## Hf2HgC (space group Cmcm, orthorhombic)
SOGGA results
remark: doubtful: it includes the strain energy of another functional's geometry
formation energy: -0.73 eV per atom

## Sc3CoIn (space group P63/mmc), -2.4% uniaxial strain along [1-100]
r2SCAN results
cell volume per atom: 20.8 Å^3/atom

## LaPdSi2 (space group Cmcm, orthorhombic), +1.5% biaxial strain in the (001) plane
HSE06 results
strain energy per atom: 4.439 meV/atom
average of the two in-plane principal stresses (tension taken as positive): 2.415 GPa

## MgHfYAg (space group P4mm, tetragonal), on the lattice of MgHfZrAg
HSE06 results
calculated energy gap: 0.00 eV

## Pb3SnS2Se2 (space group Pmm2, orthorhombic)
r2SCAN results
formation energy: -0.60 eV per atom

## Sn6AlGa2N3 (space group C2/m, monoclinic)
PBEsol results
cell volume per atom: 18.6 Å^3/atom

## MnCoP (space group P-62m, hexagonal), on the lattice of MnRhP
r2SCAN results
DOS within ~0.2 eV of E_F: 0.520 states/eV per atom
spin polarization near the Fermi level: -4.16 %
G_H: 48.86 GPa
Hill-averaged Young's modulus: 110.8 GPa
elastic stiffness coefficient c11: 106.2 GPa
elastic stiffness coefficient c12: -10.08 GPa

## GaAl3BAs5 (space group R3m), R3m order with 7% unlike pairs
HSE06 results
cell volume per atom: 21.0 Å^3/atom

## C4H7I2NS2 (space group Cc), +0.8% uniaxial strain along [010]
r2SCAN results
cell volume per atom: 16.0 Å^3/atom
observed: unstrained C4H7I2NS2 (Cc): volume 15.58 Å³/atom (293 K, diffraction)

## K2AuCuSe2 (space group C2/m, monoclinic), on the lattice of Rb2AuCuSe2
SG4 results
bulk modulus K: 10 GPa

## C5FeS5 (space group C2/c, monoclinic), at 2 GPa
HSE06 results
remark: doubtful
electron effective mass: 3.50 m₀

## Ba2HfSTe2Se (space group Immm, orthorhombic), +1.6% biaxial strain in the (010) plane
r2SCAN results
strain energy per atom: 4.793 meV/atom
average of the two in-plane principal stresses (tension taken as positive): 1.481 GPa

## SrRhIrGe2 (space group I-4m2), +1% biaxial strain in the (110) plane
r2SCAN results
out-of-plane strain ε_⊥ for the (110) orientation: -0.438 %

## TiFe4In (space group F-43m, cubic), +1.6% biaxial strain in the (111) plane
LDA results
remark: doubtful
calculated energy gap: 0.00 eV

## ZrHgS2 (space group R-3m, rhombohedral)
HSE06 results
calculated energy gap: 0.55 eV

## WMn2AlB4 (space group Pmmm, orthorhombic)
LDA results
formation energy: -0.40 eV per atom

## delafossite YCuO2 (space group R-3m, rhombohedral), +1.2% biaxial strain in the (10-10) plane
GW (G0W0@PBE) results
calculated energy gap: 3.78 eV
observed: unstrained YCuO2 (phase not stated): optical gap 3.5 eV

## ordered Hf1.5Zr0.5C (space group Pm, monoclinic), +2% uniaxial strain along [010]
r2SCAN results
cell volume per atom: 16.7 Å^3/atom

## Hf3TaAl2C2 (space group P3m1, trigonal)
PBEsol results
cell volume per atom: 15.7 Å^3/atom

## SrCaFeSnO6 (space group F-43m, cubic)
HSE06 results
DOS within ~0.2 eV of E_F: 0.103 states/eV per atom
spin polarization near the Fermi level: 100 %
maximum local spin moment: 3.720 μ_B

## ordered IrNiCuAl0.5Ga2.5 (space group I4mm, tetragonal), at 4 GPa
SCAN+rVV10 results
DOS within ~0.4 eV of E_F: 0.260 states/eV per atom

## CdCu4In (space group F-43m, cubic)
PBEsol results
DOS within ~0.2 eV of E_F: 0.399 states/eV per atom

## Ge2H4O2SSe (space group Pc), at 4 GPa
rVV10 results
harmonic average of the effective mass of holes over crystal directions: 1.004 m₀

## Mg4WTe3O16 (space group C2)
HSE06 results
calculated energy gap: 4.29 eV

## Ni5S (space group P-1, triclinic), on the lattice of Pd5S
PBEsol results
remark: doubtful: the cells may differ in a second way, such as a distortion that only some of them made, so their differences needn't come from the stated change
DOS within ~0.2 eV of E_F: 1.716 states/eV per atom
spin polarization near the Fermi level: -43.82 %
maximum local spin moment: 0.491 μ_B

## 2H delafossite CuAlO2, +6.75% shear strain between [1-100] and [0001]
PBEsol results
strain energy per atom: 5.407 meV/atom
τ: 2.595 GPa

## ZrS2 (space group P63mc, hexagonal), on the lattice of ZrSe2
HSE06+D3(BJ) results
elastic stiffness coefficient c33: 13.41 GPa
elastic stiffness coefficient c44: 4.93 GPa
VRH Poisson's ratio: 0.164

## Pu (space group P21/m, monoclinic)
PBEsol results
remark: doubtful
net spin moment: 0.14 μB per atom

## ZrTiSn2Se2 (space group P4mm), at 3 GPa
LAK results
DOS within ~0.2 eV of E_F: 0.343 states/eV per atom

## CuInOTe (space group P4/nmm, tetragonal)
r2SCAN results
lattice parameter a: 3.920 Å
cell length c: 9.564 Å
ρ: 7.277 g/cm³
average nearest-neighbor distance ⟨d_NN⟩: 2.413 Å

## Cd4SSe2Te (space group R3m)
r2SCAN results
remark: doubtful: the result may have an error that comes from the set-up or the analysis
average distance from the Cd site to its first coordination shell: 2.848 Å

## cinnabar (HgS)
HSE06+D3 results
calculated smallest valence-to-conduction band gap at the same k-point: 2.614 eV
harmonic average of the effective mass of holes over crystal directions: 1.198 m₀
observed: band gap 2.07 eV (red)